First-principles data

When SnPb2S2Se (I4/mmm) is calculated with DFT (r2SCAN), the crystal density is 6.969 g/cm³, the mean nearest-neighbor separation is 2.966 angstrom, the cell parameter a is 4.235 angstrom, the lattice constant c is 17.97 angstrom and the mean distance between the tin site and the 6 closest atoms is 2.975 angstrom.
Experimentally, unstrained LaS (Fm-3m) has a band gap of 0 eV (a metal, no gap). When rock-salt LaS (Fm3̄m) (biaxial ε_∥ = +2%, (001) plane) is calculated with DFT (PBEsol), the calculated E_g is 0.00 eV.
We ran SevenNet-0 (machine-learned potential) on B2 PdCu ((001) in-plane biaxial strain of +2.4%, no out-of-plane cell relaxation) and found that its lowest optical phonon frequency at Γ (imaginary shown as negative) is 168.7 cm-1.
Experimentally, Li2S (Fm-3m) has a volume of 15.62 Å³/atom (diffraction). When antifluorite Li2S (Fm-3m) is calculated with PBE+D2, the average volume per atom is 15.5 Å^3/atom.
We ran DFT (PBE) on B19 MoPt (biaxial ε_∥ = +0.75%, (010) plane) and found that its average volume per atom is 15.6 Å^3/atom.
We ran DFT (r2SCAN) on tetragonal InAl₂As₂Sb (I4̄m2) (in the GaAl₂As₂Sb lattice) and found that its conduction-band effective mass is 0.35 m_e.
When L12 AgPt3 (Pm-3m) is calculated with PET-OMAD-S (machine-learned potential) (remark: without LO-TO splitting), the ω_max(Γ) is 202 cm-1.
Experiment gives BaWO4 (I41/a) a formation enthalpy of -407.7 kcal/mol (298 K). When scheelite-type BaWO₄ (I4₁/a) is calculated with LAK (remark: doubtful: it includes the strain energy of another functional's geometry), the formation energy is -2.97 eV atom⁻¹.
We ran WC on full-Heusler ScAu₂Al and found that its DOS near E_F (about ±0.2 eV) is 0.447 states/eV per atom and its avg. Fermi velocity v_F is 7.040 10⁵ m/s.
We ran PET-OMAD-S (machine-learned potential) on rock-salt BaTe and found that its VRH Poisson's ratio is 0.278, its longitudinal acoustic velocity (polycrystalline average) is 3.114 km/s, its v_t (polycrystal) is 1.728 km/s and its Debye temperature (elastic) is 165.0 K.
We ran revPBE on orthorhombic W₂IrPt (Pmm2) and found that its DOS near E_F (about ±0.2 eV) is 0.473 states/eV per atom and its avg. Fermi velocity v_F is 5.545 10⁵ m/s.
When calcite-type MgCO₃ is calculated with HSE06@PBE, the calculated direct band gap is 7.672 eV.
We ran DFT (PBEsol) on tetragonal Nb₃Al₅ (P4/mmm) (remark: doubtful) and found that its λ_ep is 0.725.
We ran DFT (PBE) on L12 AuCu3 (Pm-3m) and found that its DOS near E_F (about ±0.4 eV) is 0.292 states/eV per atom.
As measured, MoB (I41/amd) has a volume of 10.23 Å³/atom (diffraction). When hexagonal MoB (P6̄m2) is calculated with DFT (PBE), the average volume per atom is 11.4 Å^3/atom.
In the lab, Sn (β-Sn, I41/amd) shows a highest zone-centre phonon of 126.6 cm⁻¹ (Γ5 mode, zero-pressure value of fit to pressure data, Raman spectroscopy). When β-Sn (biaxial ε_∥ = +4.5%, (001) plane) is calculated with DFT (PBEsol) (remark: without LO-TO splitting), the ω_max(Γ) is 99 cm-1.
When AlB2-type NbB2 (P6/mmm) (+0.5% uniaxial strain along [0001]) is calculated with MACE-MPA-0 (machine-learned potential), the E_strain is 0.180 meV atom⁻¹ and the uniaxial stress (tension positive) is 1.213 GPa.
When cubic K₄IF₃ (Pm3̄m) is calculated with DFT (PBE), the v_t (polycrystal) is 2.031 km/s and the Debye temperature (elastic) is 217.0 K.
We ran DFT (PBEsol) on cubic antiperovskite MgCNi₃ (biaxial ε_∥ = -1%, (001) plane) and found that its crystal density is 6.661 g/cm³, its mean nearest-neighbor separation is 2.028 angstrom, its minimum first-shell distance around C is 1.867 angstrom, its longest C bond length in the first coordination shell is 1.899 angstrom and its relative change in the (001) interplanar spacing is 0.664 %.
We ran GW (G₀W₀@PBE) on tetragonal SrPbMo₂O₈ (I4̄) and found that its calculated E_g is 4.78 eV.
We ran HSE06@PBE on GaAlN2 (P3m1) (-2.4% biaxial strain in the (0001) plane) and found that its calculated direct band gap is 4.304 eV.
When trigonal ordered Mg₀.₅Cd₀.₅Te (P3m1) is calculated with DFT (PBEsol), the Voigt–Reuss–Hill shear modulus is 12.29 GPa, the Young's modulus (Voigt–Reuss–Hill average) is 33.35 GPa, the elastic stiffness c11 is 56.56 GPa, the elastic stiffness c12 is 32.84 GPa and the elastic stiffness c13 is 26.81 GPa.
We ran DFT-LDA on rock-salt ZrN (Fm3̄m) (2.5 GPa) and found that its DOS near E_F (about ±0.2 eV) is 0.321 states/eV per atom and its avg. Fermi velocity v_F is 10.49 10⁵ m/s.
Experiment gives unstrained NbN (WC type, P-6m2) a = 2.95, c = 2.772 Å (N-deficient, NbN0.80-NbN0.90). Experiment gives unstrained NbN (fcc, Fm-3m) a density of 8.47 g/cm³. When WC-type NbN (+2% uniaxial deformation along [112̄0]) is calculated with DFT (PBEsol), the lattice constant c is 2.850 angstrom, the crystal density is 8.241 g/cm³, the mean nearest-neighbor separation is 2.211 angstrom, the minimum first-shell distance around Nb is 2.211 angstrom, the longest Nb bond length in the first coordination shell is 2.229 angstrom and the avg. transverse strain ε_T is -0.444 %.